[r2SCAN+rVV10] Al(OH)2Cl·2H2O (C2/c, No. 15): atomic volume = 10.1 A^3/atom; vs experiment: volume 10.30 Å³/atom (296 K, diffraction)
[HSE06 + spin-orbit coupling] 2H-MoTe2, valence-band holes: Seebeck coefficient S at T = 600 K and doping concentration 1e+18 cm⁻³ = 665 μV/K, Seebeck coefficient S at T = 600 K and doping concentration 1e+19 cm⁻³ = 467 μV/K, Seebeck coefficient S at T = 600 K and doping concentration 1e+20 cm⁻³ = 272 μV/K, Seebeck coefficient S at T = 600 K and doping concentration 1e+21 cm⁻³ = 102 μV/K
[r2SCAN+rVV10] SrNaAs (P-62m, No. 189), at 300 K: 50% quantile of the κL-weighted phonon frequency distribution for a 100 nm grain size = 64 cm^-1, 90% quantile of the κL-weighted phonon frequency distribution for a 100 nm grain size = 123 cm^-1
[r2SCAN+U] MnNi3Mg3O8 (R-3m, No. 166): u_rms,∥c(O, 298 K) = 0.065 Å, rms vibrational amplitude of oxygen in a direction perpendicular to c at 298 K = 0.065 Å
[r2SCAN] MgHgS2 (P3m1): powder SHG coefficient = 19.2 pm/V, d_max for E(2ω) ∥ E(ω) = 25.4 pm/V, Miller coefficient = 0.181 pm/V
[r2SCAN+U] CaFe2P4O14 (P-1, No. 2), at 300 K: κ_lat = 2.6 W/(m·K), isotopically pure lattice thermal conductivity = 2.6 W/(m·K), κ_lat (grain size 100 nm) = 2.2 W/(m·K), phonon thermal diffusivity Dph = 1.2 mm²/s, ρc_v = 2.24 MJ/(m³ K), heat-capacity-weighted anharmonic phonon linewidth as a percentage of frequency = 3.0
[r2SCAN] AlMoB MAB phase: energy below which phonons contribute half of the electrical resistivity at 77 K = 21 meV
[r2SCAN] CuAgS (Cmcm, No. 63): root-mean-square displacement of silver atoms along a at 298 K = 0.200 Å, √⟨u_b²⟩ of Ag at 298 K = 0.240 Å, u_rms,∥c(Ag, 298 K) = 0.130 Å, root-mean-square displacement of copper atoms along a at 298 K = 0.133 Å, √⟨u_b²⟩ of Cu at 298 K = 0.154 Å, u_rms,∥c(Cu, 298 K) = 0.147 Å
[r2SCAN] TiLiTe2 (P-3m1, No. 164): dNN(Ti–Te) = 2.83 Å, dNN(Li–Te) = 2.93 Å
[r2SCAN+U] CrAgO2F2 (P21/m, No. 11): silver phonon band centre = 103 cm^-1, chromium phonon band centre = 333 cm^-1, oxygen phonon band centre = 416 cm^-1, fluorine phonon band centre = 279 cm^-1
[r2SCAN+U and HSE06] TaFeBa4O8 (Cmmm, No. 65): low-frequency dielectric constant = 27.3
[r2SCAN] ZnSiAsP (I212121, No. 24): vibrational free energy at 50 K = 46 meV atom⁻¹, vibrational free energy at 100 K = 44 meV atom⁻¹, vibrational free energy at 200 K = 30 meV atom⁻¹, vibrational free energy at 298 K = 8 meV atom⁻¹, vibrational free energy at 600 K = -102 meV atom⁻¹, vibrational free energy at 1000 K = -305 meV atom⁻¹